polar o-HfO2 with 6.25% of the cations replaced by Sc and 1.56% of the O sites left vacant as compensation, (001) growth plane, -3% biaxial strain, disorder represented by a single quasi-random Hf30Sc2O63 supercell by DFT-PBEsol (remark: not checked against measurements) -> lattice constant a 5.064 angstrom, unit-cell dimension along the b axis 4.867 angstrom, lattice parameter c 5.160 angstrom
rutile-type TiO2 with 1 substitutional Ca on the Ti sublattice and 1 vacancy on the O sublattice per 12-formula-unit cell, most stable configuration found, fully relaxed, Pm symmetry, ideal rutile axes, a ≤ b by DFT (LDA) (remark: not checked against measurements; the rutile cell is partly reconstructed; the rutile cell can't hold a distortion that may lower it) -> a 4.578 angstrom, length of lattice vector b 4.578 angstrom, c 2.934 angstrom, V_cell/Z 30.74 Å^3, largest absolute difference between a cell angle and 90° 0.9 deg
NaCl-type Al0.83Sc0.17N with Lu substituting 2.08% of the cations, cell and ions relaxed to zero stress, single Al39Sc8LuN48 SQS cell by DFT (LDA) (remark: not checked against measurements) -> lattice constant a 4.116 angstrom
LaPtIn intermetallic in P-62m, #189 by DFT (r2SCAN) -> a 7.769 angstrom, c 4.136 angstrom; vs experimental value: a = 7.699, c = 4.133 Å (hexagonal ZrNiAl-type, 300 K, powder XRD)
wurtzite AlN with Gd on 41.7% of the cation sites, stress-free, one quasi-random Al28Gd20N48 cell by hybrid DFT (HSE06) (remark: not checked against measurements) -> lattice constant a 3.445 angstrom, lattice parameter c 5.261 angstrom
AlN, layered hexagonal, buckling suppressed by constraint, cation-site dopants Mg (33.3%) and Ta (16.7%), cell and ions relaxed to zero stress, single Al24Mg16Ta8N48 SQS cell by DFT (r2SCAN) (remark: not checked against measurements) -> lattice constant a 3.454 angstrom, lattice parameter c 4.243 angstrom
ordered Mg0.625Hg0.375 in P63/mcm, #193 by DFT (r2SCAN) -> a 8.223 angstrom, c 5.885 angstrom; vs experimental value: a = 8.26 Å (Mn5Si3 type)
polar orthorhombic (Pca21) Hf0.5Zr0.5O2 with Ga on 3.12% of the cation sites, Sc on 3.12% of the cation sites and compensating vacancies on 1.56% of the O sites, stress-free, one quasi-random Hf15Zr15GaScO63 cell by DFT (LDA) (remark: not checked against measurements) -> lattice constant a 5.184 angstrom, unit-cell dimension along the b axis 4.991 angstrom, lattice parameter c 5.017 angstrom